Simulation summary

* Cd4 Mg2 S1 Se3 Te2 in C2, no. 5: PBEsol theoretical direct band gap 0.899 eV
* CuBiW2O8 in P1, +1% biaxial strain in the (001) plane, other dimensions held: OFR2 theoretical direct band gap 1.343 eV; vs experimental value: unstrained CuBiW2O8 (P1): smallest direct gap 1.95 eV (powder, optical absorption)
* baddeleyite-type TiO<sub>2</sub> in P2<sub>1</sub>/c, no. 14, +3% biaxial strain in the (001) plane: optB88-vdW theoretical direct band gap 2.335 eV; vs experimental value: unstrained TiO2 (anatase, I41/amd): smallest direct gap 3.5 eV
* ilmenite-type LiNbO<sub>3</sub>: M06-SX theoretical direct band gap 6.248 eV; vs experimental value: LiNbO3 (R3c): smallest direct gap 4.12 eV (optical absorption)
* Br6 Cs1 Hg1 Y1 in P312, no. 149, at 1 GPa: HISS theoretical direct band gap 3.624 eV
* Ca4 Cs2 K1 Rb1 Sb4 in I4mm, no. 107, -1.5% uniaxial strain along [100]: PBEsol theoretical direct band gap 1.528 eV
* Ba1 F6 Sn1 in Fm-3m, no. 225, -0.8% biaxial strain in the (001) plane: DD-r2SCANH+SOC theoretical direct band gap 12.90 eV
* BAl3P3As in Pm: LDA theoretical direct band gap 0.667 eV
* In2GaP3 in I-4m2, -0.75% biaxial strain in the (001) plane: PBEsol theoretical direct band gap 0.785 eV
* MgInAlSe4 in I-4, +1.5% biaxial strain in the (110) plane, other dimensions held: HSE06 theoretical direct band gap 2.766 eV
* As1 Cs1 Zn1 in C2/m, no. 12, at 2 GPa: r2SCAN0 theoretical direct band gap 2.742 eV
* Al4 Ge1 Hf1 O10 in Amm2, no. 38, at 10 GPa: HSE06 theoretical direct band gap 6.249 eV
* As5 B3 Ga1 In1 in Cm, no. 8: PBE0 theoretical direct band gap 1.588 eV
* Br1 Te1 Tl3 in C2/m, no. 12, -1.5% biaxial strain in the (100) plane: HSE06 theoretical direct band gap 1.391 eV, strain-induced change in total energy 1.132 meV per atom, mean in-plane normal stress in the tension-positive convention -0.328 GPa
* Cd4 Ge1 O8 Sn1 in C2/m, no. 12, +1.5% biaxial strain in the (010) plane, other dimensions held: HSE06 theoretical direct band gap 1.802 eV, strain-induced change in total energy 6.011 meV per atom, mean in-plane normal stress in the tension-positive convention 4.681 GPa
* Ge1 K3 Se3 in C2/m, no. 12, -3.6% biaxial strain in the (010) plane, other dimensions held: evGW@r2SCAN theoretical direct band gap 4.239 eV
* F1 H4 Li5 in C2/m, no. 12: r²SCAN theoretical direct band gap 4.871 eV
* C3 I1 N1 in P2<sub>1</sub>/m, no. 11, at 3 GPa: HSE06+D3 theoretical direct band gap 3.877 eV
* O3 Sr1 Ti1 in R-3, no. 148: r2SCAN+SOC theoretical direct band gap 4.143 eV; vs experimental value: O3 Sr1 Ti1 (cubic perovskite, Pm-3m): smallest direct gap 3.77 eV (single crystal, 300 K, spectroscopic ellipsometry)
* Pb2 Se1 Te1 in Pmm2, no. 25, +0.8% uniaxial strain along [010]: HISS theoretical direct band gap 0.946 eV, strain-induced change in total energy 0.707 meV per atom, uniaxial normal stress (compression negative) 0.866 GPa; vs experimental value: unstrained PbSe0.5Te0.5 (alloy, Fm-3m): band gap 0.3 eV (300 K, optical gap)
* As1 Se3 Tl3 in R3m, no. 160, at 0.5 GPa: HSE06 theoretical direct band gap 1.257 eV; vs experimental value: As1 Se3 Tl3 (R3m) at ambient pressure: band gap 1.3 eV
* F4 O2 Rb2 W1 in C2/m, no. 12: r2SCAN0+SOC theoretical direct band gap 5.334 eV
* Zn2PBr in I-42d: PBEsol+U theoretical direct band gap 1.928 eV
* Al3 In2 P5 in Imm2, no. 44: HSE06 theoretical direct band gap 2.337 eV